Calculated properties

| Formula | Space group | System | Functional | Remark | Result | expt. |
|---|---|---|---|---|---|---|
| Li$_2$RbPS$_4$ | I$\bar{4}$2m | - | DFT-r2SCAN | - | density 2.380 g/cm³; mean distance to the nearest neighbour 2.329 Å; lattice constant a 6.590 Å; lattice constant c 8.308 Å; mean distance from the Li site to its 4 nearest neighbours 2.580 Å | - |
| LaFBrI | R3m | - | r²SCAN+D3(BJ) | doubtful | hole mass (harmonic mean over directions) 0.920 m_e | - |
| CH3Cl | Cmc21 | at 1.5 GPa | r²SCAN+D3(BJ) | - | lowest optical phonon at the zone centre (negative if imaginary) 96.43 cm⁻¹ | - |
| La$_2$Au$_4$ZnCd$_3$ | C222 | - | WC | - | density of states within about 0.4 eV of the Fermi level 0.524 states/eV per atom | - |
| YRuAl | P$\bar{6}$m2 | - | BEEF-vdW | - | calculated band gap 0.00 eV | - |
| Ti$_2$GaN | R$\bar{3}$m | at 10 gigapascals | DFT-HSE06 | - | density of states within about 0.2 eV of the Fermi level 0.271 states/eV per atom; mean Fermi velocity 4.685 10⁵ m/s | - |
| TiRh$_2$Zn | Fm$\bar{3}$m | - | WC | - | volume 13.8 Å³ per atom | - |
| HfMoGa | Imma | - | r²SCAN+SOC | - | formation energy -0.37 eV per atom | - |
| SrMgTl$_2$Cl$_6$ | R$\bar{3}$ | - | DFT (LDA) | - | volume 26.4 Å³ per atom | - |
| Mg$_6$NPAs$_2$ | Fm$\bar{3}$m | - | DFT-PBEsol | - | hole mass (harmonic mean over directions) 0.150 m_e; shear modulus (Hill average) 37.38 GPa; Young's modulus (Hill average) 95.39 GPa; elastic constant C11 155.3 GPa; elastic constant C12 28.89 GPa | - |
| RhCdIn | Imma | - | DFT-r2SCAN | - | density of states within about 0.4 eV of the Fermi level 0.334 states/eV per atom; highest zone-centre vibration of the computed cell 232.8 cm⁻¹ | - |
| Mg$_3$Zn$_2$Cu | Cmmm | - | PET-OMat-S (machine-learned potential) | - | volume 17.0 Å³ per atom | - |
| SrMg$_2$H$_6$ | P4/mmm | at 4 gigapascals | DFT-PBEsol | - | volume 11.6 Å³ per atom | - |
| WCuAl$_2$ | I4/mmm | - | DFT-PBEsol | - | lowest optical phonon at the zone centre (negative if imaginary) 87.18 cm⁻¹ | - |
| Zn2SnSiSbP3 | P1 | - | PET-MAD-S 1.6 (machine-learned potential) | - | shear modulus (Hill average) 39.58 GPa; Young's modulus (Hill average) 99.06 GPa; highest zone-centre vibration of the computed cell 430.8 cm⁻¹; energy of mixing from Zn2SnSiP4 and Zn2SnSiSb4 in the I-4 structure 38.53 meV/atom; Poisson's ratio (Hill average) 0.251; longitudinal speed of sound in a polycrystal 5.138 km/s | - |
| PdCuS$_2$ | Pmna | - | DFT-PBEsol | - | density of states within about 0.2 eV of the Fermi level 0.276 states/eV per atom; shear modulus (Hill average) 13.18 GPa; Young's modulus (Hill average) 37.88 GPa; Poisson's ratio (Hill average) 0.437; longitudinal speed of sound in a polycrystal 4.654 km/s; transverse speed of sound in a polycrystal 1.559 km/s | - |
| W$_5$Ru$_3$ | Pm | - | PBEsol+DMFT | - | largest lasting moment of a d shell in the paramagnet 0.101 μB; largest instantaneous moment of a d shell 1.551 μB; mass enhancement of the quasiparticles 1.086 | - |
| Ba$_2$AlNbO$_6$ (barium aluminum niobate) | Fm$\bar{3}$m | at 3 gigapascals | DFT-HSE06 | - | calculated band gap 4.50 eV | - |
| GaAlInBP$_4$ | Pm | - | r²SCAN+D4 | doubtful: it includes the strain energy of another functional's geometry | energy of mixing from GaAl2BP4 and GaIn2BP4 in the Amm2 structure 13.84 meV/atom | - |
| Sn4ZnTe5 | I4 | - | DFT-PBEsol | - | bulk modulus 44 GPa | - |
| SrAlN | P4/nmm | - | DFT-HSE06 | without LO-TO splitting | highest zone-center phonon 822 cm⁻¹ | - |
| Pd$_2$Cu | P6$_3$/mmc | - | PBEsol+DMFT | - | largest lasting moment of a d shell in the paramagnet 0.076 μB; largest instantaneous moment of a d shell 0.655 μB; mass enhancement of the quasiparticles 1.124 | - |
| Cd4BeTe5 | R3m | - | DFT-PBEsol | doubtful | mean electronic relative permittivity 8.638; long-wavelength refractive index (mean over directions) 2.939 | - |
| In$_2$GeS | I$\bar{4}$2d | - | r²SCAN+rVV10 | - | volume 27.4 Å³ per atom | - |
| rutile GeO2 | P42/mnm | +4.5% shear strain between [001] and [110] | DFT-HSE06 | without LO-TO splitting | highest zone-center phonon 869 cm⁻¹ | unstrained GeO2 (rutile, P42/mnm): highest zone-centre phonon = 870 cm⁻¹ (single crystal, nonpolarized backscattering Raman) |
| YAgSSe | R$\bar{3}$m | - | DFT-PBEsol | without LO-TO splitting | highest zone-center phonon 297 cm⁻¹ | - |
| V$_2$NbSi$_2$ | P4/mbm | - | DFT-r2SCAN | - | calculated band gap 0.00 eV | - |
| KNaBa2Br6 | R3 | -0.75% biaxial strain in the (0001) plane | optPBE-vdW | - | volume 39.7 Å³ per atom | - |
| Sn$_5$GeSi$_3$C$_3$ | Cm | (010) biaxial strain, ε = +1% | CHGNet 0.3.0 (machine-learned potential) | without LO-TO splitting | highest zone-center phonon 543 cm⁻¹ | - |
| Pd$_2$GeSb | Pmc2$_1$ | - | DFT-HSE06 | - | density of states within about 0.2 eV of the Fermi level 0.353 states/eV per atom | - |
| Sc$_2$MoO$_6$ | I$\bar{4}$2m | - | DFT-PBEsol | - | elastic constant C13 115.7 GPa; elastic constant C33 258.1 GPa; elastic constant C44 51.82 GPa; Poisson's ratio (Hill average) 0.344; longitudinal speed of sound in a polycrystal 7.279 km/s; transverse speed of sound in a polycrystal 3.554 km/s | - |
| TaCo2In | Fm-3m | on the lattice of TaRu2In | HSE12s | - | density of states within about 0.2 eV of the Fermi level 0.371 states/eV per atom; spin polarisation near the Fermi level -26.54 %; largest spin moment on one atom 1.901 μB | - |